According to HISS, YTi2Ga2(100) (I4/mmm, No. 139) (slab thickness = 6.0 Å) has a WF of 3.61 eV.

At the PET-MAD-S 1.6 (machine-learned potential) level, substitutional strontium on the calcium site (4-fold site) in Ca5Ga3 (Fmmm, No. 69) (1 out of 20) shows a ΔE_sub of 0.19 eV.

According to WC, Rh3Pt (P63/mmc, No. 194) has an electronic DOS in a window of about ±0.2 eV centered on the Fermi energy of 1.884 states/eV per atom.

According to PBEsol, MoPt2Cu (P4/mmm, No. 123) has an electronic DOS in a window of about ±0.4 eV centered on the Fermi energy of 0.585 states/eV per atom.

At the PBEsol level, the (110) surface of FePt4Ni4 (I4/mmm) (11.1 Å film) shows a WF of 5.38 eV.

At the r2SCAN level, HfCo2BSi (I4mm, No. 107) shows a V/N of 11.5 A^3/atom.

At the vdW-DF-C09 level, neutral antisite copper on the zinc sublattice (4-fold site) in Ca2Cu4Zn3Al (P-4m2, No. 115) (30-atom supercell) shows an electronic DOS in a window of about ±0.4 eV centered on the Fermi energy of 0.442 states/eV per atom.

At the HSE06 level, the (001) surface of YAl (Cmcm) (8.8 Å film) (remark: doubtful: it includes the strain energy of another functional's geometry) shows a surface energy σ of 1.17 J m⁻².

At the SevenNet-0 (machine-learned potential) level, TiIrO4(110) (I41md, No. 109) (slab thickness = 9.3 Å) shows a surface energy σ of 0.85 J m⁻².

Experimentally, Ba2UZnO6 (Fm-3m) has a = 8.397 Å (experimental value quoted from Galasso). According to HSE06, double perovskite Ba2UZnO6 has a cell parameter a of 8.391 Å.

According to rev-vdW-DF2, a two-dimensional crystal of chromium(III) oxychloride (CrOCl) (Pmmn, No. 59) (number of layers: 1) has a net magnetization of 1.00 μB/atom.

According to HSE06, MgRhSb(110) (F-43m, No. 216) (slab thickness = 13.1 Å) has a WF of 4.17 eV.